Q: What does GGA-PBEsol give for tetragonal CuMn2Al3 in P4/mmm, tetragonal?
A: The formation energy from the elements is -0.2 eV per atom.

Task: estimate the HSE result for Ag2MgSnSTe3 in Cc (on the lattice of Ag2CdSnSTe3).
Answer: computed minimum direct energy gap 0.823 eV

In experiments on C20H12N4NiS8 (P-1) at ambient pressure, the volume is 13.13 Å³/atom (293 K, diffraction).
Task: estimate the r2SCAN+D3(BJ) result for C20H12N4NiS8 in P-1 (at 1 GPa).
Answer: mean atomic volume 12 Å3/atom

Experimentally, S (P21/c) has a volume of 24.41 Å³/atom (diffraction).
Task: estimate the r2SCAN+D3(BJ) result for S in P21/c.
Answer: mean atomic volume 24 Å3/atom

Measurements on C16H8N2 (P-1) at ambient pressure find a volume of 10.40 Å³/atom (293 K, diffraction).
Q: What does r2SCAN+D3(BJ) give for triclinic C16H8N2 in P-1, triclinic (under an applied pressure of 2 GPa)?
A: The mean atomic volume is 9 Å3/atom.

Q: What does r²SCAN give for hexagonal Na2TaVS4 in P-6, hexagonal (remark: doubtful: two programs disagree under PBEsol)?
A: The Im(ñ) at 589 nm is 2.046.

Task: estimate the GGA-PBEsol result for tetragonal CsHBr2 in I4/mcm, tetragonal (under +2.25% shear between [110] and [001]).
Answer: computed minimum direct energy gap 4.557 eV

Task: estimate the PET-OMat-S (machine-learned potential) result for RePd5Ge in P4/mmm.
Answer: bulk modulus K 174 GPa

As measured, MnSi (P213) at ambient pressure has a volume of 11.82 Å³/atom (diffraction).
Task: estimate the GGA-PBEsol result for B20 manganese silicide (under an applied pressure of 15 GPa).
Answer: mean atomic volume 11 Å3/atom

Task: estimate the HSE result for trigonal ScTiSnN in P-3m1, trigonal.
Answer: density of states N(E) averaged over approximately EF ± 0.2 eV 0.331 states/eV per atom

Experimentally, CdGeAs2 (I-42d) has a formation enthalpy of -0.168 eV/atom.
Q: What does GGA-PBEsol give for CdGeAs2 in Amm2?
A: The formation energy from the elements is 0.0 eV per atom.

Q: What does LDA give for tetragonal ordered MgSn0.5Si0.5As2 in I-4, tetragonal (-1% (100) biaxial strain)?
A: The mean atomic volume is 24 Å3/atom.